| formula | symmetry | system | method | remark | result | measured |
|---|---|---|---|---|---|---|
| In4Al2N3Sb3 | Cm | - | SevenNet-l3i5 (machine-learned potential) | - | formation energy 0.0 eV per atom | - |
| In6GaSb7 | R3m | - | DFT (PBE) | - | formation energy -0.1 eV per atom | - |
| anatase TiO2 | - | - | DFT (PBEsol) | - | volume 11 Å³ per atom | volume 11.35 Å³/atom (298 K, diffraction) |
| cubic perovskite CsSrF3 | - | - | r²SCAN+D3(BJ) | - | mean electron effective mass 0.46 electron masses | - |
| InGaSSe | - | sheet, +0.5% biaxial strain in its plane | DFT (PBEsol) | - | mean electron effective mass 0.20 electron masses | - |
| A15 Ta3Au | - | - | r2SCAN meta-GGA | - | density of states within about 0.2 eV of the Fermi level 1.383 states/eV per atom | - |
| cubic CaZrO3 | Pm-3m | at 4.5 GPa | PET-OMat-S (machine-learned potential) | without LO-TO splitting | highest zone-center phonon frequency 620 cm⁻¹ | - |
| SrHF | F-43m | - | DFT (PBEsol) | - | static dielectric constant 8 | - |
| GeSn2 | P-3m1 | at 1.5 GPa | DFT (PBEsol) | - | density of states within about 0.2 eV of the Fermi level 0.102 states/eV per atom | - |
| Ir3Ge7 | Im-3m | -1% uniaxial strain along [001] | PET-MAD-S 1.6 (machine-learned potential) | - | volume 16 Å³ per atom | - |
| Li3Ag3Sn2 | Pmm2 | - | PET-OMAD-S (machine-learned potential) | - | formation energy -0.3 eV per atom | - |
| Pb2CdSeTe2 | P3m1 | at 3 GPa | PET-OMAD-S (machine-learned potential) | - | volume 28 Å³ per atom | - |
| In2BAsSb2 | Pm | - | PET-MAD-S 1.6 (machine-learned potential) | without LO-TO splitting | highest zone-center phonon frequency 517 cm⁻¹ | - |
| cadmoselite (CdSe) | - | +0.8% biaxial strain in the (0001) plane | DFT (PBE) | - | computed smallest direct gap 0.648 eV | unstrained CdSe (wurtzite, P63mc): band gap 1.73 eV |
| NbWAsP3 | Cm | +2.4% biaxial strain in the (001) plane, other dimensions held | DFT (PBEsol) | - | mean distance to the nearest neighbour 2.484 Å; shortest distance from As to its first shell of neighbours 2.630 Å; longest distance from As to its first shell of neighbours 2.916 Å | - |
| HfWN2 | P-6 | - | r2SCAN meta-GGA | - | lattice constant a 5.231 Å; lattice constant c 5.827 Å; density 14.08 g/cm³; mean distance to the nearest neighbour 2.091 Å; shortest distance from W to its first shell of neighbours 2.009 Å; longest distance from W to its first shell of neighbours 2.149 Å | - |
| Ba2SrTi3O9 | Pmm2 | -2.4% uniaxial strain along [001] | DFT (PBE) | - | longest distance from Sr to its first shell of neighbours 3.449 Å; mean transverse strain 0.539 % | - |
| HfNi2Si2 | I4/mmm | - | MS2 | - | density of states within about 0.2 eV of the Fermi level 0.517 states/eV per atom | - |
| AgCuCd | Imma | - | DFT (PBEsol) | doubtful | lattice constant c 7.191 Å | - |
| bcc Fe | - | - | DFT-LDA | - | density of states within about 0.2 eV of the Fermi level 1.004 states/eV per atom; mean Fermi velocity 3.965 10⁵ m/s; spin polarisation near the Fermi level 44.44 %; largest spin moment on one atom 2.162 μB | ordered moment 2.2 μB (for Fe, neutron scattering) |
| trigonal Te | - | +1.6% biaxial strain in the (0001) plane | r²SCAN+D3(BJ)-ATM | without LO-TO splitting | highest zone-center phonon frequency 143 cm⁻¹ | unstrained Te (trigonal, P3121): highest zone-centre phonon 140 cm⁻¹ (300 K, Raman scattering) |
| Sr2ZrRuO6 | I4/m | at 3 GPa | r2SCAN meta-GGA | - | density of states within about 0.2 eV of the Fermi level 0.260 states/eV per atom; spin polarisation near the Fermi level -100 %; largest spin moment on one atom 1.488 μB | - |
| Ru4GeSi3 | R3 | - | DFT (PBEsol) | - | computed band gap 0.2 eV | - |
| AlB3N3As | Pmm2 | - | PBE+D3(BJ) | - | formation energy -0.2 eV per atom | - |
| ordered HfTa1.5Nb0.5C3 | Pm | - | MACE-MPA-0 (machine-learned potential) | without LO-TO splitting | highest zone-center phonon frequency 662 cm⁻¹ | - |
| TiNbO4 | P-4m2 | - | DFT (PBEsol) | - | net magnetic moment 0.2 μB per atom | - |
| Pb2CGe | P3m1 | - | LDA+SOC | doubtful | mean Fermi velocity 3.697 10⁵ m/s | - |
| InGaO3 | R3c | - | r2SCAN meta-GGA | - | volume 11 Å³ per atom | InGaO3 (P63/mmc): volume 11.42 Å³/atom (diffraction) |
| α-quartz SiO2 | P3121 | +0.75% biaxial strain in the (0001) plane | HSE06@PBE | - | computed smallest direct gap 7.937 eV | unstrained SiO2 (P42/mnm): optical gap 8.75 eV (single crystal, 290 K, optical absorption threshold) |
| InB3N2As2 | P3m1 | on the lattice of GaB3N2As2 | SCAN | - | density of states within about 0.2 eV of the Fermi level 0.152 states/eV per atom | - |
| BaTeO3 | P21/m | - | r²SCANh | - | computed smallest direct gap 3.653 eV | smallest direct gap 3.8 eV (powder, diffuse reflectance) |
| ordered Ba0.5Sr0.5NbO3 | P4/mmm | -2.25% biaxial strain in the (001) plane | DFT (PBE) | - | computed band gap 0.0 eV | - |